Computed values

Calculations on Hg<sub>2</sub>ZnO<sub>3</sub> in Cmc2<sub>1</sub> with DFT (r2SCAN) yield a bulk modulus B of 109 GPa.
With r2SCAN+rVV10, we obtain for Th(CO<sub>3</sub>)(OH)<sub>2</sub> in P2<sub>1</sub> a cell volume per atom of 9.5 Å³ per atom.
With DFT-PBEsol, we obtain for Ti13Rh4Pt15N6 in Pm-3m a shear modulus G of 117 GPa and a Young's modulus E of 306 GPa.
Calculations on Hf<sub>2</sub>Pd<sub>4</sub>Pt<sub>9</sub> in I4/m with DFT (r2SCAN) yield a shear modulus G of 76 GPa and a Young's modulus E of 206 GPa.
Calculations on GdBi<sub>23</sub>Se<sub>30</sub>S<sub>6</sub> in Cm with r2SCAN+rVV10 yield a bulk modulus B of 29 GPa.
With r2SCANh, we obtain for CuZn<sub>23</sub>O<sub>24</sub> in Cmmm a cell volume per atom of 9.6 Å³ per atom.
Calculations on Al<sub>2</sub>VO<sub>4</sub> in Imma with DFT (r2SCAN) yield a maximum local magnetic moment of 1.98 μ_B, a saturation magnetic polarisation J<sub>s</sub> of 0.51 T and an energy of the lowest non-ferromagnetic order relative to the ferromagnetic state of 3 meV per magnetic atom.
With BEEF-vdW, on RPBE's structures, we obtain for Pd<sub>9</sub>Ge<sub>2</sub>Si<sub>2</sub>Te<sub>4</sub>(001) surface in Cm (slab: large) a H adsorption energy (BEEF-vdW) of 0.23 eV, a S adsorption energy (BEEF-vdW) of -0.03 eV and a ΔE_H* − ΔE_S* from BEEF-vdW of 0.26 eV.
Calculations on rubidium silicate in Cmcm with hybrid DFT (HSE06) yield a formation enthalpy of -2.32 eV/atom. When Rb2SiO3 (phase not stated) is measured, the formation enthalpy is -366.38 kcal/mol (298 K).
Calculations on B<sub>3</sub>AsO<sub>6</sub> in Cc with DFT (r2SCAN) yield a formation enthalpy of -2.19 eV/atom.
With r2SCAN+rVV10, we obtain for Zr<sub>5</sub>Bi<sub>3</sub>(0001) surface in P6<sub>3</sub>/mcm a surface energy per unit area of 1.18 J/m^2.
Calculations on LaPS<sub>4</sub> in I4<sub>1</sub>/acd with DFT (r2SCAN) yield a cell volume per atom of 25.2 Å³ per atom.
Calculations on CsSi21As3 in P-31m with DFT (r2SCAN) yield a formation enthalpy of -0.05 eV/atom.
Calculations on Ti<sub>2</sub>Au<sub>2</sub>C in R-3m with DFT (r2SCAN) yield a shear modulus G of 58 GPa and a Young's modulus E of 154 GPa.
With r2SCAN+U+V (U and V by linear response), we obtain for SrPd<sub>7</sub>ClF<sub>15</sub> in R3 (element: Pd) a band gap calculated with r²SCAN+U+V of 3.32 eV.
Calculations on trizinc dinitride in C2/m with hybrid DFT (HSE06) yield a computed direct gap E<sub>g</sub>^dir of 0.50 eV. When Zn3N2 (cubic anti-bixbyite, Ia-3) is measured, the optical gap is 1.31 eV (film, optical transmittance and reflectance).